Computed values

When AgCdGaTe3 (P1) (Cm order with 71% unlike pairs) is calculated with DFT-PBEsol (remark: doubtful: it relaxed to a cell whose proportions differ from the given one's by over 8%), the V/N is 31.2 Å^3/atom.
When monoclinic TiSn₃SSe₇ (#6) is calculated with r²SCAN+D3(BJ), the V/N is 24.9 Å^3/atom.
We ran DFT-r2SCAN on orthorhombic TaSn₂ (#70) and found that its V/N is 22.4 Å^3/atom. When it is measured, the volume is 22.04 Å³/atom (diffraction).
When BeMg3TeS3 (Amm2) is calculated with DFT-HSE06, the V/N is 22.7 Å^3/atom.
When rhombohedral Hg₄PbSe₂Te₃ (#160) is calculated with DFT-r2SCAN, the V/N is 35.3 Å^3/atom.
We ran HISS on orthorhombic Ru₂CoAgAl₆ (#38) and found that its V/N is 13.5 Å^3/atom.
When Gd2AgZn (P4/mmm) (-2% biaxial strain in the (001) plane) is calculated with DFT-r2SCAN, the V/N is 23.3 Å^3/atom.
We ran MEAM (force field) on A15 V₃Pt (#223) (-1% uniaxial strain along [111]) and found that its V/N is 14.0 Å^3/atom. As measured, unstrained V3Pt (Pm-3n) has a volume of 13.89 Å³/atom (diffraction).